{"compound": "Ru8Si (ruthenium silicide)", "space_group": "I4/mmm", "method": "DFT (PBEsol)", "volume [Å³/atom]": 13.3}
{"compound": "As2 Ge1 Pb1", "space_group": "I-42d", "system": "at 1 GPa", "method": "PET-OMAD-S (machine-learned potential)", "volume [Å³/atom]": 25.3}
{"compound": "F2 H1 Tl1", "space_group": "R-3m", "method": "N12", "volume [Å³/atom]": 19.6}
{"compound": "intermetallic UAu2", "space_group": "Cmmm", "system": "+3% biaxial strain in the (001) plane", "method": "SevenNet-l3i5 (machine-learned potential)", "volume [Å³/atom]": 21.1, "experimental value": "unstrained UAu2 (P-3m1): volume = 20.30 Å³/atom (diffraction)"}
{"compound": "LuBiAl2O6 (lutetium bismuth aluminum oxide)", "space_group": "P4/mmm", "method": "DFT (r2SCAN)", "volume [Å³/atom]": 10.2}
{"compound": "intermetallic FeMn3Ni3", "space_group": "R3m", "method": "DFT (r2SCAN)", "volume [Å³/atom]": 10.3}
{"compound": "S1 Se1 Ti1", "space_group": "Pc", "method": "DFT (r2SCAN)", "volume [Å³/atom]": 27.6}
{"compound": "Ca2Sc2O5 (calcium scandium oxide)", "space_group": "P4/mmm", "method": "SevenNet-0 (machine-learned potential)", "volume [Å³/atom]": 13.9}
{"compound": "Hf3TiO8 (hafnium titanium oxide)", "space_group": "Pm-3m", "method": "r²SCAN+D3(BJ)", "volume [Å³/atom]": 10.2}
{"compound": "Ge3 Pd7 Si1", "space_group": "P-6m2", "method": "DFT (PBEsol)", "volume [Å³/atom]": 15.1}
{"compound": "Ag1 As1 Na2 S4", "space_group": "I-4", "method": "DFT (PBEsol)", "volume [Å³/atom]": 22.7}
{"compound": "NiMo2Si2 (nickel molybdenum silicide)", "space_group": "C2/m", "method": "PET-OMat-S (machine-learned potential)", "volume [Å³/atom]": 13.5}
{"compound": "C6H12S2", "space_group": "P-1", "method": "r²SCAN+D3(BJ)-ATM", "volume [Å³/atom]": 10.0}
{"compound": "Mo1 S2 Se2 Te2 W2", "space_group": "P3m1", "system": "-3% biaxial strain in the (0001) plane", "method": "r²SCAN+D3(BJ)", "volume [Å³/atom]": 20.6}
{"compound": "TiCo6Si5", "space_group": "Cmmm", "system": "at 6 GPa", "method": "DFT (PBEsol)", "volume [Å³/atom]": 10.5}
{"compound": "TaMoNiAl", "space_group": "F-43m", "method": "EAM (force field)", "volume [Å³/atom]": 15.7}